Calculated properties

At the SevenNet-l3i5 (machine-learned potential) level, AuCd6 (space group R-3) shows a compression modulus of 48 GPa.
According to PET-OMat-S (machine-learned potential), NbAu2Co (space group P4/mmm) (remark: doubtful: it relaxed to a cell whose proportions differ from the given one's by over 8%) has a compression modulus of 164 GPa.
In experiments on Np (Pnma), the bulk modulus is 118 GPa (295 K, energy-dispersive X-ray diffraction in a diamond anvil cell to 52 GPa). According to BEEF-vdW, Np (space group Im-3m) has a compression modulus of 152 GPa.
At the r²SCAN level, Ni3Co (space group I4/mmm) shows a compression modulus of 218 GPa.
At the SG4 level, Hg3Cd3Se5Te (space group P3m1) shows a compression modulus of 49 GPa.
According to GGA-PBEsol, Ca4N2BrI (space group R-3m) has a compression modulus of 58 GPa.
According to PET-MAD-S 1.6+D3(BJ) (machine-learned potential), Al2Ca2Te5 (space group P-3m1) has a compression modulus of 31 GPa.
At the PET-OMat-S (machine-learned potential) level, InAg4Au (space group Cmmm) shows a compression modulus of 86 GPa.
At the PET-OMat-S (machine-learned potential) level, Co2PtPd (space group Pmmm) shows a compression modulus of 149 GPa.
At the PET-OMat-S (machine-learned potential) level, Fe3Ir4Si (space group I4/mmm) (remark: not the ground state) shows a compression modulus of 156 GPa.
At the PET-MAD-S 1.6 (machine-learned potential) level, AlAg6Mg5 (space group Immm) (in the unit cell of Mg5Ag6In) shows a compression modulus of 60 GPa.
Experimentally, InCuS2 (I-42d) has a bulk modulus of 75 GPa. At the PET-OMat-S (machine-learned potential) level, CuAu-ordered InCuS2 shows a compression modulus of 65 GPa.